First-principles data

NbO2Br (Ama2) by r²SCAN+rVV10 → average volume per atom 19.3 Å3/atom
KGeH3 (R3m) by r²SCAN+rVV10 → average volume per atom 18.0 Å3/atom
sulvanite Cu3NbTe4 (P-43m) by r²SCAN+rVV10 → average volume per atom 25.7 Å3/atom
Rb3PdH3 (P4/mmm) by r²SCAN+rVV10 → average volume per atom 23.9 Å3/atom
Na2SiP2 (Ibam) by DFT (r2SCAN) → average volume per atom 21.8 Å3/atom
BaHI (P4/nmm) by r²SCAN+rVV10 → average volume per atom 28.5 Å3/atom [experimental value: volume = 30.56 Å³/atom (diffraction)]
NaAgBi2S4 (R-3m) by DFT (r2SCAN) → average volume per atom 23.1 Å3/atom
YSe (P63/mmc) by DFT (r2SCAN) → average volume per atom 24.4 Å3/atom [experimental value: YSe (Fm-3m): volume = 23.76 Å³/atom (diffraction)]
HgIn2Se4 (C2/m) by HSE06+D3 → average volume per atom 27.1 Å3/atom [experimental value: HgIn2Se4 (I-4): volume = 28.00 Å³/atom (diffraction)]
CsSnCl3 (R3c) by DFT (r2SCAN) → average volume per atom 35.4 Å3/atom [experimental value: CsSnCl3 (Pm-3m): volume = 33.35 Å³/atom (diffraction)]
ordered Ba0.5Sr0.5TiO3 (Cm) by r²SCAN+rVV10 → average volume per atom 12.3 Å3/atom
HfSn2S6 (P-3m1) by r²SCAN+rVV10 → average volume per atom 22.8 Å3/atom
SrLuAu4 (P4/mmm) by DFT (r2SCAN) → average volume per atom 21.8 Å3/atom
NaBaAu4 (P6/mmm) by DFT (r2SCAN) → average volume per atom 24.5 Å3/atom
V3AsN (Cmcm) by DFT (PBE) → average volume per atom 12.0 Å3/atom
BiTh2N2 (I4/mmm) by DFT (r2SCAN) → average volume per atom 23.4 Å3/atom [experimental value: volume = 22.62 Å³/atom (diffraction)]
BaAgBi (P63/mmc) by DFT (r2SCAN) → average volume per atom 33.5 Å3/atom [experimental value: volume = 32.17 Å³/atom (293 K, diffraction)]
LaRuN2 (P4/mmm) by DFT (PBEsol) → average volume per atom 13.6 Å3/atom
SrHf3S6 (C2/m) by DFT (r2SCAN) → average volume per atom 24.1 Å3/atom
PtSiS (P21/c) by DFT (r2SCAN) → average volume per atom 16.8 Å3/atom
Cs2TiO2F2 (Fmm2) by r²SCAN+rVV10 → average volume per atom 17.9 Å3/atom
GaAlCl4 (Pnna) by DFT (r2SCAN) → average volume per atom 27.7 Å3/atom
Zn2GeSe4 (I-42m) by optB86b-vdW → average volume per atom 24.3 Å3/atom
YPd2As2 (I4/mmm) by DFT (PBE) → average volume per atom 18.9 Å3/atom